Computed values

Al2NP (space group R-3m)
functional: DFT (PBE)
E_form: -0.4 eV per atom

LiAlF4, (110) film, about 9 Å thick
functional: HSE06@PBE
VBM depth below vacuum: 11.5 eV

NbW2CrP2 (space group P4mm), (110)-oriented surface, 6.8 Å film
functional: PBE+rVV10L
remark: doubtful
work function Φ: 4.7 eV

VAlBi (space group P3_112)
functional: DFT-LDA
N(E) within ~0.4 eV of EF: 0.636 states/eV per atom
spin polarisation near the Fermi level: 9.44 %
largest atomic spin magnetic moment: 0.547 μ_B

AgLiTcCl6 (space group R3), Zn replacing Li (Zn_Li), 1 in 4
functional: MACE-MPA-0 (machine-learned potential)
substitution energy: 1.3 eV

Ta2Se (space group P4/nmm), (100)-oriented surface, 8.4 Å film
functional: DFT (PBEsol)
calculated band gap Eg: 0.0 eV
experimental value: bulk Ta2Se (P4/nmm): band gap = 0 eV (a metal, no gap)

Sn2GeSeTe2 (space group P3m1), (11-20) surface, 6.4 Å film
functional: optB86b-vdW
remark: doubtful: it includes the strain energy of another functional's geometry
surface energy per unit area: 0.5 J m⁻²

SnSi5 (space group Imm2), (010)-oriented surface, 5.9 Å film, hydrogen-capped
functional: LAK
remark: doubtful: it includes the strain energy of another functional's geometry
surface formation energy with respect to the bulk and H2 molecules: 0.049 J m⁻²

WTe2, Sc replacing W (Sc_W) in a sheet, 1 in 12
functional: r²SCAN+rVV10
remark: doubtful
VBM depth below vacuum: 4.9 eV

ordered GaTe0.5Se0.5 (space group R3m), 2D sheet, 1 layer
functional: PBE+D3
remark: doubtful
VBM depth below vacuum: 5.0 eV

NiCu2Au (space group P2/m), Li substituting for Au, 12.5% Li
functional: DFT (r2SCAN)
N(E) within ~0.4 eV of EF: 0.587 states/eV per atom

zinc-blende InP (space group F-43m), Hg substituting for In, 1 in 16
functional: DFT-LDA
remark: doubtful
substitution energy: 1.2 eV

SnPtSe4 (space group P-3m1)
functional: r²SCAN+rVV10
N(E) within ~0.4 eV of EF: 0.167 states/eV per atom

TiOCl (space group Pmmn)
functional: rev-vdW-DF2
atomic volume: 16 Å3/atom
experimental value: volume = 17.14 Å³/atom (diffraction)

FeB-type TiSi (space group Pnma), neutral C interstitial, 32-atom cell, Ti-rich
functional: LAK
remark: doubtful: it includes the strain energy of another functional's geometry
formation enthalpy: 2.0 eV

HfWN2 (space group P-6)
functional: DFT (PBEsol)
a-axis lattice constant: 5.217 Å
unit-cell parameter c: 5.808 Å
density ρ: 14.21 g/cm3
average nearest-neighbor distance: 2.057 Å
average distance from Hf to its 6 nearest neighbors: 2.192 Å

Co (space group Fm-3m), (111)-oriented surface, 16.0 Å film
functional: DFT (PBEsol)
surface energy per unit area: 2.5 J m⁻²
experimental value: Co (Fm-3m): mean surface energy = 1.95 J/m² (solid-vapour, near melting point)

CoCu (space group P-6m2), (11-20)-oriented surface, 8.6 Å film
functional: DFT (PBEsol)
work function Φ: 4.6 eV

M'-YTaO4 (space group P2/c)
functional: SevenNet-0 (machine-learned potential)
atomic volume: 13 Å3/atom
experimental value: volume = 12.21 Å³/atom (diffraction)

ZnSiN2 (space group R3m)
functional: DFT (PBE)
atomic volume: 11 Å3/atom

Ga3AsP2O12 (space group C2)
functional: DFT (PBEsol)
static εr: 6

SnGeO4 (space group P-421m)
functional: DFT (PBEsol)
a-axis lattice constant: 4.599 Å
unit-cell parameter c: 6.117 Å

InCuGa2O4 (space group P-6m2), P substituting for O (next to 1 Cu and 3 Ga), 1 in 16
functional: DFT (r2SCAN)
calculated gap between the highest occupied and lowest unoccupied levels: 0.000 eV

Sb4As3Br3 (space group C2/m), sheet, 2 layers
functional: PBE+D3(BJ)
N(E) within ~0.2 eV of EF: 0.131 states/eV per atom

Cd3F2Br4 (space group I4/mmm)
functional: DFT (PBEsol)
relative permittivity εr (electronic contribution, averaged over directions): 3.366
n_avg (long-wavelength limit, mean over directions): 1.835

CsI (space group Fm-3m), (110)-oriented surface, 10.8 Å film
functional: DFT-LDA
remark: doubtful: it includes the strain energy of another functional's geometry
surface energy per unit area: 0.2 J m⁻²

wurtzite CdS, (11-20)-oriented surface, 8.4 Å film
functional: PBE0@PBE
VBM depth below vacuum: 7.2 eV
experimental value: CdS (P63mc): ionisation energy = 7.26 eV (photoemission)

Fe4CoNi3 (space group Cmmm)
functional: DFT (PBE)
N(E) within ~0.4 eV of EF: 0.905 states/eV per atom
spin polarisation near the Fermi level: -42.52 %
largest atomic spin magnetic moment: 2.646 μ_B

β-Si3N4 (space group P6_3/m), (0001)-oriented surface, 4.4 Å film
functional: WC
EA: 4.8 eV
experimental value: Si3N4 (amorphous): electron affinity = 2.1 eV

rock-salt TiC, (110)-oriented surface, 6.1 Å film
functional: DFT (PBE)
work function Φ: 3.7 eV
experimental value: work function = 3.7 eV ((110) face)

ordered Mg0.5Zn0.5Sn2O5 (space group Amm2)
functional: hybrid DFT (HSE06)
calculated largest gap near EF: 2.784 eV
calculated gap between the highest occupied and lowest unoccupied levels: 2.784 eV

B2 FeCo (space group Pm-3m), (110)-oriented surface, 5.9 Å film
functional: DFT (PBEsol)
average nearest-neighbor distance: 2.398 Å
extent of the slab's atomic coordinates along the surface normal: 4.009 Å
shortest nearest-neighbor distance: 2.361 Å